1. LaTaN2O (Pbcm), neutral O interstitial, 40-atom cell: PBE0 calculated maximum bandgap in the neighbourhood of the Fermi energy 3.110 eV, calculated ε(lowest unoccupied) − ε(highest occupied) 3.110 eV [measured: undoped LaTaN2O (monoclinic perovskite, C2/m): band gap = 1.95 eV (powder, UV-vis diffuse reflectance)]
2. LiSr₂Fe₂N₃ (C2/c, No. 15): r2SCAN+rVV10 calculated maximum bandgap in the neighbourhood of the Fermi energy 0.821 eV, calculated ε(lowest unoccupied) − ε(highest occupied) 0.821 eV
3. SrPbTi₂O₆ (C2/m, No. 12), neutral O-site vacancy (site 6 of 6), simulation box of 40 atoms: GGA-PBEsol (remark: doubtful: it relaxed to a cell whose proportions differ from the given one's by over 8%) calculated maximum bandgap in the neighbourhood of the Fermi energy 1.450 eV, calculated ε(lowest unoccupied) − ε(highest occupied) 0.891 eV [measured: Pb0.5Sr0.5TiO3 (alloy): optical gap = 3.55 eV (film)]
4. Ni3Se4O10Cl2 (C2/m), Fe substituting for Ni (site 1 of 2), 16.7% Fe: DSH (remark: not the ground state) calculated maximum bandgap in the neighbourhood of the Fermi energy 5.046 eV, calculated ε(lowest unoccupied) − ε(highest occupied) 5.046 eV, net spin magnetisation per cell 14 Bohr magnetons, maximum site-projected spin moment 3.717 Bohr magnetons
5. ordered In₀.₅Ga₀.₅P (Cm, No. 8), neutral Ga-site vacancy (site 2 of 2), simulation box of 32 atoms: MS-PBEl calculated maximum bandgap in the neighbourhood of the Fermi energy 1.353 eV, calculated ε(lowest unoccupied) − ε(highest occupied) 0.000 eV [measured: undoped In0.5Ga0.5P (alloy, F-43m): band gap = 1.98 eV]
6. sodalite-type tetracalcium trialuminate, substitutional S impurity at the O site (3-fold site), sublattice concentration 1/26: r2SCAN+rVV10 calculated maximum bandgap in the neighbourhood of the Fermi energy 3.974 eV, calculated ε(lowest unoccupied) − ε(highest occupied) 3.974 eV
7. Hf₂TiSiO₈ (Cmm2, No. 35), neutral O-site vacancy (site 2 of 4), simulation box of 24 atoms: HSE (remark: doubtful: a missing or small moment may come from starting with too little spin, or none) calculated maximum bandgap in the neighbourhood of the Fermi energy 3.116 eV, calculated ε(lowest unoccupied) − ε(highest occupied) 0.673 eV
8. Pb₆CdSnS₈ (P2/m, No. 10): r²SCAN calculated maximum bandgap in the neighbourhood of the Fermi energy 0.319 eV, calculated ε(lowest unoccupied) − ε(highest occupied) 0.319 eV